DFT results

1. orthorhombic-I hafnium dioxide (Pbca, #61): HSE06 theoretical smallest direct gap 6.188 eV [experiment: HfO2 (monoclinic, P21/c): smallest direct gap 5.61 eV (powder, 300 K, diffuse reflectance)]
2. orthorhombic BaLa₂O₄ (Cmcm, #63): r2SCAN0 theoretical smallest direct gap 5.108 eV
3. cubic Li₂CaGe (Fm3̄m, #225): HSE06 theoretical smallest direct gap 0.415 eV, modulus of rigidity (Hill average) 29.33 GPa, E_Hill 70.82 GPa, single-crystal elastic constant C11 71.86 GPa, single-crystal elastic constant C12 24.59 GPa, single-crystal elastic constant C44 33.88 GPa
4. cubic Cs₂KGaF₆ (Fm3̄m, #225): HSE06 theoretical smallest direct gap 8.489 eV